Calculated properties

Calculations on trigonal Ga6N3P2As [P3m1] (-2.4% isotropic strain within the (0001) plane) with r2SCAN yield a unit-cell parameter a of 3.458 angstrom, a length of lattice vector c of 17.81 angstrom, a mass per unit volume of 5.378 g/cm³, a mean distance to the closest neighbouring atom of 2.074 angstrom, a minimum first-shell distance around As of 2.313 angstrom and a longest As bond length in the first coordination shell of 2.457 angstrom.
With PBEsol, we obtain for cubic Na3Hg [Fm-3m] a unit-cell parameter a of 7.586 angstrom, a mass per unit volume of 4.102 g/cm³, a mean distance to the closest neighbouring atom of 3.285 angstrom, a minimum first-shell distance around Na of 3.285 angstrom and a longest Na bond length in the first coordination shell of 3.285 angstrom. In experiments on Na3Hg (α, Na3As type, P63/mmc), the density is 3.56 g/cm³ (307 K, X-ray density from lattice parameters).
Calculations on 8H-SiC (+3% isotropic strain within the (0001) plane) with PBEsol yield a unit-cell parameter a of 3.172 angstrom, a length of lattice vector c of 20.02 angstrom, a mass per unit volume of 3.054 g/cm³, a mean distance to the closest neighbouring atom of 1.894 angstrom, a minimum first-shell distance around C of 1.892 angstrom and a longest C bond length in the first coordination shell of 1.931 angstrom. Experiment gives unstrained SiC (8H1 (ccch stacking), P63mc) a = 3.079, c = 20.147 Å. Experiment gives unstrained SiC (phase not stated) a density of 3.2 g/cm³ (fibre).
Calculations on InGa5N6 [R3] (+1.6% biaxial strain in the (11-20) plane) with PBE yield a unit-cell parameter a of 5.736 angstrom, a length of lattice vector c of 16.25 angstrom, a mass per unit volume of 5.967 g/cm³, a mean distance to the closest neighbouring atom of 1.993 angstrom, a minimum first-shell distance around In of 2.154 angstrom and a longest In bond length in the first coordination shell of 2.165 angstrom.
With PBEsol, we obtain for orthorhombic HfNb2CN2 [Imm2] a unit-cell parameter a of 3.136 angstrom, a cell parameter along the b axis of 4.402 angstrom, a length of lattice vector c of 9.573 angstrom, a mass per unit volume of 10.16 g/cm³, a mean distance to the closest neighbouring atom of 2.194 angstrom and a minimum first-shell distance around C of 2.178 angstrom.
With r2SCAN, we obtain for alpha-ThSi2-type SrSi2 a unit-cell parameter a of 4.447 angstrom, a length of lattice vector c of 13.82 angstrom, a mass per unit volume of 3.495 g/cm³, a mean distance to the closest neighbouring atom of 2.610 angstrom, a minimum first-shell distance around Si of 2.318 angstrom and a longest Si bond length in the first coordination shell of 2.497 angstrom. Measurements on SrSi2 (I41/amd) find a = 4.438, c = 13.83 Å and a density of 3.51 g/cm³ (α-ThSi2 type, high-pressure high-temperature synthesised form, X-ray diffraction).
With PBE, we obtain for hcp Pt a unit-cell parameter a of 2.759 angstrom, a length of lattice vector c of 4.772 angstrom, a mass per unit volume of 20.59 g/cm³ and a mean distance to the closest neighbouring atom of 2.759 angstrom. In experiments on Pt (native platinum, Fm-3m), the density is 21.45 g/cm³.
Calculations on hexagonal LuLa6Ni3 [P63mc] with PBE yield a unit-cell parameter a of 10.03 angstrom and a length of lattice vector c of 6.357 angstrom.
With PBEsol, we obtain for CdHg3Se2Te2 [Pm] (-3.6% biaxial strain in the (001) plane) a unit-cell parameter a of 7.460 angstrom, a cell parameter along the b axis of 4.315 angstrom, a length of lattice vector c of 7.935 angstrom, a mass per unit volume of 7.715 g/cm³, a mean distance to the closest neighbouring atom of 2.663 angstrom and a minimum first-shell distance around Te of 2.753 angstrom.
With PBE, we obtain for monoclinic TaWMo2P4 [Cm] (+1% isotropic strain within the (100) plane) a unit-cell parameter a of 8.555 angstrom, a cell parameter along the b axis of 3.289 angstrom, a length of lattice vector c of 8.683 angstrom, a mass per unit volume of 9.335 g/cm³, a mean distance to the closest neighbouring atom of 2.472 angstrom and a minimum first-shell distance around Mo of 2.468 angstrom.
With PBE, we obtain for rhombohedral Sn4S7Se [R3m] (under uniaxial strain of -1% in the [0001] direction) a unit-cell parameter a of 7.547 angstrom, a length of lattice vector c of 18.05 angstrom, a mass per unit volume of 4.355 g/cm³, a mean distance to the closest neighbouring atom of 2.609 angstrom, a minimum first-shell distance around S of 2.595 angstrom and a longest S bond length in the first coordination shell of 2.612 angstrom.
Calculations on NbMo3S7Se [P3m1] (at 2 GPa) with PBE+D3(BJ) yield a unit-cell parameter a of 3.182 angstrom, a length of lattice vector c of 23.58 angstrom, a mass per unit volume of 5.492 g/cm³, a mean distance to the closest neighbouring atom of 2.418 angstrom, a minimum first-shell distance around Se of 2.518 angstrom and a longest Se bond length in the first coordination shell of 2.518 angstrom.